tetragonal Ag2BGaSe4 [I-4]; r2SCAN; volume: 22.0 Å³/atom
rhombohedral F6FeIn [R-3]; r2SCAN+rVV10 (remark: not the ground state); net moment: 0.62 μB/atom
LaYRu2Co2B4 [C222], -0.75% uniaxial strain along [100]; CHGNet 0.3.0 (machine-learned potential); volume: 13.6 Å³/atom
trigonal Au2Co2Mo [P-3m1]; PBEsol (remark: without LO-TO splitting); top optical phonon: 240 cm-1
orthorhombic InPt3 [Cmmm]; PBEsol; electron-phonon coupling constant λ: 0.202; electrons' mean free path at 300 K: 12.01 nm
trigonal Li2NiO2 [P-3m1]; HSE06; lowest optical phonon at the zone centre (negative if imaginary): 275.8 cm⁻¹
Sr2Ru2NiIrAs4 [C222]; PBEsol (remark: without LO-TO splitting); top optical phonon: 277 cm-1
trigonal Al2Ba3MoO9 [P-3m1]; PET-MAD-S 1.6+D3(BJ) (machine-learned potential); elastic constant C44: 61.89 GPa; highest zone-centre vibration of the computed cell: 746.7 cm⁻¹; Poisson's ratio (Hill average): 0.291; longitudinal speed of sound in a polycrystal: 6.242 km/s; transverse speed of sound in a polycrystal: 3.388 km/s; elastic Debye temperature: 488.5 K
monoclinic Ca4CdS6Sr [C2/m], lattice parameters set to SrCa4CdSe6 values; HSE06; mean distance to the nearest neighbour: 2.901 Å; mean distance from the S site to its 6 nearest neighbours: 2.982 Å
Ga2Al3P2Sb3 [R3m], at 3 GPa; HSE06; lattice constant a: 4.092 Å; lattice constant c: 50.49 Å; density: 4.407 g/cm³; mean distance to the nearest neighbour: 2.454 Å; shortest distance from P to its first shell of neighbours: 2.347 Å; longest distance from P to its first shell of neighbours: 2.449 Å
3R-MoSe2 [R3m]; HSE06+D3(BJ); calculated band gap: 1.39 eV; vs experiment: MoSe2 (R3m): optical gap 1.54 eV (nanostructure, 1 layer, photoluminescence)
rhombohedral CdF6Si [R-3], biaxial ε_∥ = -1%, (10-10) plane; HSE06; volume: 13.2 Å³/atom